[LDA] Mn5Fe4Rh (space group P4/mmm): net magnetization = 1.54 μB per atom
[HSE06] TiNiAl4 (space group F222): calculated band gap = 0.00 eV
[LDA] HfTa2Si2 (space group No. 127) (remark: doubtful: it includes the strain energy of another functional's geometry): formation enthalpy = -0.71 eV per atom
[PET-OMat-S+D3(BJ) (machine-learned potential)] Hg5ZnSTe5 (space group No. 156): formation enthalpy = -0.13 eV per atom
[r2SCAN] ordered InAs0.2Sb0.8 (space group No. 160), +4.5% biaxial strain in the (0001) plane, other dimensions held: mean nearest-neighbor separation = 2.841 angstrom, shortest Sb nearest-neighbour distance = 2.879 angstrom, maximum first-shell bond length around antimony = 2.914 angstrom
[rigid-ion Morse (force field)] ilmenite-type ZnSnO3 (space group R-3), -3% uniaxial strain along [0001]: atomic volume = 11.0 Å3/atom
[LAK] PdSi2 (space group No. 12) (remark: doubtful: it includes the strain energy of another functional's geometry): formation enthalpy = 0.09 eV per atom
[LDA+U] Ca2Ti2SnO8 (space group No. 12): atomic volume = 12.6 Å3/atom
[SevenNet-l3i5 (machine-learned potential)] PdFe4Co4Ni (space group No. 99): atomic volume = 12.0 Å3/atom
[SCAN] PdAu (space group No. 227) (remark: doubtful: it includes the strain energy of another functional's geometry): formation enthalpy = -0.08 eV per atom
[HSE06] coesite (silica) (space group No. 15): calculated smallest direct gap = 7.842 eV; vs measured: SiO2 (P42/mnm): optical gap 8.75 eV (single crystal, 290 K, optical absorption threshold)
[rev-vdW-DF2] Sc4Se3Te3 (space group R-3m): atomic volume = 26.6 Å3/atom
[LDA (VWN)] Ag3Sn (space group No. 194): density of states within about 0.2 eV of the Fermi energy = 0.277 states/eV per atom
[OFR2] rock-salt tin(II) telluride (space group No. 225), -1.6% uniaxial strain along [001]: atomic volume = 30.8 Å3/atom; vs measured: unstrained SnTe (Fm-3m): volume 31.45 Å³/atom (diffraction)
[GW (G0W0 from HSE06)] La4Y3AlO12 (space group No. 2), +1.2% biaxial strain in the (100) plane (remark: doubtful: the run may have ended in a false, metastable or unconverged electronic or spin state): calculated smallest direct gap = 6.751 eV
[WC] Li6AsP (space group P-6m2): atomic volume = 15.6 Å3/atom
[PBEsol] Fe7InN2 (space group No. 225), +1.5% biaxial strain in the (001) plane, other dimensions held (remark: doubtful): net magnetization = 1.43 μB per atom
[MGGAC] dicesium uranyl tetrachloride (space group No. 12), +1.5% biaxial strain in the (001) plane (remark: doubtful): hole effective mass mh* harmonically averaged over directions = 5.734 m_e
[HSE06] Na2ScTiO4 (space group No. 10): maximum spin magnetic moment on a single atom = 0.863 μ_B
[PBEsol] Ca2ZnSi (space group No. 225): ρ = 3.176 g/cm^3, mean nearest-neighbor separation = 3.089 angstrom, a-axis length = 7.134 angstrom, mean distance between the silicon site and the 8 closest atoms = 3.089 angstrom
[HSE06] MgCd2Zn4Te7 (space group No. 160), +0.75% biaxial strain in the (0001) plane: calculated band gap = 1.76 eV
[HSE06] FeCo3Au3 (space group No. 8), +1.5% uniaxial strain along [100]: calculated band gap = 0.00 eV
[LDA] BaLuCuNiO5 (space group P4mm): density of states within about 0.2 eV of the Fermi energy = 0.391 states/eV per atom
[PBEsol] NbCu2 (space group No. 71) (remark: without LO-TO splitting): highest optical phonon frequency at Γ = 232 cm⁻¹